Formula; Space group; System; measured; Theory; Remark; Result
hexagonal diamond tin; P63/mmc, no. 194; -; -; DFT-PBEsol; -; "elastic constant C33 90.34 GPa; elastic constant C44 18.80 GPa"
LiAsF6; R-3; on the lattice of LiPF6; -; DFT-PBEsol; -; mean electron mass 1.22 m_e
Mn2Rh2SbPb3; Pm, no. 6; -; -; vdW-DF2; -; net moment 0.0 μB/atom
ZrTi3Si3Ge; Pm; -; -; DFT (r2SCAN); doubtful: it includes the strain energy of another functional's geometry; energy of formation -0.8 eV/atom
gallium telluride; R3m, no. 160; -; GaTe (C2/m): volume = 29.94 Å³/atom (diffraction); rev-vdW-DF2; -; volume 31 Å³/atom
Ca6Mn3FeO12; R32; -; -; PBE+U; -; "lattice constant a 9.243 Å; lattice constant c 10.75 Å"
GeSiCSn; P3m1; -; -; rev-vdW-DF2; -; energy of formation 0.6 eV/atom
gallium selenide; -; two-dimensional structure; -; HSE06@PBE; -; electron affinity 3.7 eV